Calculated properties

| crystal | symmetry | system | method | calculated electronic band gap [eV] | experimental value |
|---|---|---|---|---|---|
| Ti4AlSiN2(11-20) slab | P-6m2 | 7.4 Å thick layer | r²SCAN+D3(BJ) | 0.00 | - |
| CaCuSn(10-10) slab | P-62m | 12.7 Å thick layer | hybrid DFT (HSE06) | 0.00 | - |
| Ti4Mo | I4/m | - | DFT (r2SCAN) | 0.00 | - |
| Hg2SiTe4(101) slab | I-42m | 11.1 Å thick layer | HISS | 2.10 | - |
| TiRh5Zn2(100) slab | I4/mmm | 7.8 Å thick layer | hybrid DFT (HSE06) | 0.00 | - |
| RuInSn | P4/mbm | - | PBEsol+DMFT | 0.00 | - |
| ordered Zr0.75Ti0.25Pd3 | P-3m1 | - | hybrid DFT (HSE06) | 0.00 | - |
| Sn3TeSeS2 | P-1 | - | hybrid DFT (HSE06) | 0.00 | - |
| SrMgHfPt2(100) slab | I-4m2 | 6.5 Å thick layer | hybrid DFT (HSE06) | 0.00 | - |
| SrO(10-11) slab | P6_3/mmc | 6.0 Å thick layer | rMS-RPBEl | 2.13 | bulk SrO (Fm-3m): band gap 5.7 eV |
| RhPt2CuNi4 | I4/mmm | - | DFT (r2SCAN) | 0.00 | - |
| PbTi2O5(100) slab | Pmmn | 3.7 Å thick layer | hybrid DFT (HSE06) | 5.14 | - |
| EuCu2Ga2 | P4/nmm | - | hybrid DFT (HSE06) | 0.00 | - |
| Zn2ZrF8 | C2/m | - | DFT-PBEsol | 4.62 | - |
| PuZn2 | Fd-3m | - | DFT (LDA) | 0.00 | - |
| GaAl4PAs4 | Cm | - | HISS | 2.38 | - |
| InGa2P3(100) slab | C2 | 11.8 Å thick layer | HISS+SOC | 2.16 | - |
| Sb2OS2 | Cmc21 | (110) surface, 11.1 Å film | hybrid DFT (HSE06) | 2.23 | - |
| CsAcS2(11-20) slab | R-3m | 4.4 Å thick layer | HSEsol | 3.44 | - |
| ordered YP0.8Sb0.2(11-20) slab | R-3m | 6.0 Å thick layer | rev-vdW-DF2 | 0.00 | - |
| HfAg | P4/nmm | - | DFT (LDA) | 0.00 | - |
| Ba3Sr2Ca(100) slab | Cmmm | 9.9 Å thick layer | DFT-PBEsol | 0.00 | - |
| TaNbCo(110) slab | Fmmm | 8.5 Å thick layer | DFT (r2SCAN) | 0.00 | - |
| TaCo2Al | Fm-3m | - | HISS | 0.00 | - |